At the r²SCAN level, As2Fe2U (space group I4/mmm) (spin polarization neglected) shows a formation energy of -0.16 eV/atom.
According to r²SCAN, GdAlSi (space group P-6m2) has a formation energy of -0.65 eV/atom.
According to r2SCAN+rVV10, Cd2Rh4Zr3 (space group I4/mmm) has a formation energy of -0.66 eV/atom.
At the r²SCAN level, B5BeTa3 (space group R32) shows a formation energy of -0.72 eV/atom.
According to r²SCAN, N6Th3W (space group P1) has a formation energy of -1.38 eV/atom.
According to r²SCAN, RbNi2As2 (space group I4/mmm) has a formation energy of -0.44 eV/atom.
At the r2SCAN+rVV10 level, Br2OPo (space group Cmcm) shows a formation energy of -0.69 eV/atom.
At the r²SCAN level, CuSbSr (space group P6_3/mmc) shows a formation energy of -0.83 eV/atom.
At the r²SCAN level, La2O2Te (space group I4/mmm) shows a formation energy of -3.31 eV/atom.
At the r²SCAN level, cubic N3TaTh shows a formation energy of -1.49 eV/atom.
According to r2SCAN+rVV10, spinel Al2S4Zn has a formation energy of -1.22 eV/atom.
According to r²SCAN, Cu4RhZn (space group Cmmm) has a formation energy of -0.11 eV/atom.
According to r2SCANh, chalcopyrite AgInTe2 has a formation energy of -0.42 eV/atom. As measured, it has a formation enthalpy of -115.1 kJ/mol (powder, 298 K, solid-state EMF at 420-489 K).
At the r2SCAN+rVV10 level, Cs3Cu3Nb2Te8 (space group C2/c) shows a formation energy of -0.70 eV/atom.
At the r2SCAN+rVV10 level, AlAs5Ga4 (space group Cmc2_1) shows a formation energy of -0.46 eV/atom.
At the r²SCAN level, U2Sn5Bi (space group Pmmm) shows a formation energy of -0.22 eV/atom.
At the r2SCAN+D4 level, Pt2S2SeTe (space group Pmc2_1) shows a formation energy of -0.40 eV/atom.
According to r²SCAN, YFe2B2 (space group I4/mmm) (no spin) has a formation energy of -0.27 eV/atom.
At the vdW-DF-cx level, ClLuTe (space group C2/m) shows a formation energy of -1.71 eV/atom.
At the r2SCAN+rVV10 level, CaScAu2 (space group Fm-3m) shows a formation energy of -0.75 eV/atom.
According to r²SCAN, CdRh2Se4 (space group Fd-3m) has a formation energy of -0.59 eV/atom.
At the optB86b-vdW level, beta-GeSe2 (space group P21/c) shows a formation energy of -0.21 eV/atom. When it is measured, the formation enthalpy is -102 kJ/mol (by combustion calorimetry in fluorine).
At the r²SCAN level, beta′-AlNi2Ti shows a formation energy of -0.64 eV/atom.
According to r²SCAN, ThMg2 (space group Fd-3m) has a formation energy of 0.00 eV/atom. Measurements on ThMg2 (phase not stated) find a formation enthalpy of -7.5 kcal/mol (298 K).
At the r2SCAN+rVV10 level, AuInCl6 (space group C2) (no spin) shows a formation energy of -0.92 eV/atom.
At the rev-vdW-DF2 level, Ca4PbI4 (space group C2/m) shows a formation energy of -1.22 eV/atom.
At the r²SCAN level, Ac2GdLaO6 (space group C2/m) shows a formation energy of -3.62 eV/atom.
According to r²SCAN, CrFeP2 (space group Pmc2_1) has a formation energy of -0.47 eV/atom.
At the r²SCAN level, Al6Sr (space group P4_2/mnm) shows a formation energy of -0.11 eV/atom.
At the r²SCAN level, Ga3HfRu (space group Pm-3m) shows a formation energy of -0.47 eV/atom.
According to r²SCAN, hexagonal CoNiP has a formation energy of -0.51 eV/atom.
According to r2SCAN+rVV10, LiBiO2 (space group P4/nmm) has a formation energy of -1.58 eV/atom.